When B2 CdAu ((110)-plane biaxial strain: +0.5%) is calculated with PBEsol, the density of states within about 0.2 eV of the Fermi level is 0.243 states/eV per atom, the mean Fermi velocity is 15.15 10⁵ m/s, the energy relative to the unstrained cell is 0.386 meV/atom and the mean in-plane stress, positive in tension is 0.827 GPa.

When NiCo4Si10 (R-3m, #166) ((10-10)-plane biaxial strain: -3%) is calculated with PBE, the density of states within about 0.4 eV of the Fermi level is 0.283 states/eV per atom, the energy relative to the unstrained cell is 22.84 meV/atom and the mean in-plane stress, positive in tension is -9.780 GPa.

We ran PBE on La2TiScO6 (P4/mmm) (remark: doubtful: it includes the strain energy of another functional's geometry) and found that its formation energy is -3.24 eV/atom.

When IrSr2O4 (I4/mmm, #139) is calculated with PBE, the density of states within about 0.2 eV of the Fermi level is 0.546 states/eV per atom.

When Na2PdC2 (P-3m1) (at 2.5 GPa) is calculated with PBEsol (remark: doubtful), the hole mass (harmonic mean over directions) is 0.746 m_e.

We ran r²SCAN on Mn2Ti (P63/mmc, #194) ((0001)-plane biaxial strain: +2%) and found that its volume is 12.6 Å³/atom. In the lab, unstrained Mn2Ti (P63/mmc) shows a volume of 13.27 Å³/atom (diffraction).

When Cd2STe (P-4m2) (+1% biaxial strain in the (110) plane) is calculated with PBE, the strain normal to the (110) plane is -1.340 %.

We ran MACE-MPA-0 (machine-learned potential) on B2 PdCu (Pm-3m) and found that its shear modulus (Hill average) is 44.55 GPa, its Young's modulus (Hill average) is 121.2 GPa, its elastic constant C11 is 160.8 GPa, its elastic constant C12 is 135.3 GPa, its elastic constant C44 is 95.64 GPa and its Poisson's ratio (Hill average) is 0.360.

When anatase TiO2 (I41/amd) (at 4 GPa) is calculated with PBE, the lowest optical phonon at the zone centre (negative if imaginary) is 132.9 cm⁻¹, the mean electronic relative permittivity is 6.691, the long-wavelength refractive index (mean over directions) is 2.587 and the birefringence (extraordinary less ordinary index) is -0.115. In experiments on TiO2 (anatase, I41/amd) at ambient pressure, the electronic permittivity is 6.25 (at 600 nm), the refractive index is 2.54 (at 550 nm) and the size of the birefringence is 0.073 (at 589 nm, uniaxial negative).

We ran r²SCAN on Sc2CO (R-3m, #166) ((0001)-plane biaxial strain: +1.6%) and found that its energy relative to the unstrained cell is 7.371 meV/atom and its mean in-plane stress, positive in tension is 6.255 GPa.

When Sr2HfPbO6 (Pmm2) is calculated with PBEsol, the formation energy is -2.59 eV/atom.

When CuSe2O5 (C2/c, #15) ((010)-plane biaxial strain: +1.5%) is calculated with r2SCAN+D3(BJ) (remark: not the ground state), the volume is 13.8 Å³/atom. Experimentally, unstrained CuSe2O5 (C2/c) has a volume of 13.97 Å³/atom (292 K, diffraction).